Computed values

Within LDA, trigonal Al3 Ni1 Pt1 (P3m1) is found to have an average volume per atom of 14.4 Å³/atom. CsCl-type MgLa was studied in PBE, where its DOS within ~0.2 eV of EF equals 1.015 states/eV per atom and its average band velocity magnitude at EF equals 3.733 10⁵ m/s. Within PBE, Cs4BiVCl12 (P-3m1) is found to have an E_form of -1.51 eV per atom. Within WC, tetragonal N1 Nb1 O1 (I41md) (uniaxially strained by +2% along [110]) is found to have an average volume per atom of 13.2 Å³/atom. As measured, unstrained N1 Nb1 O1 (P21/c) has a volume of 10.65 Å³/atom (diffraction).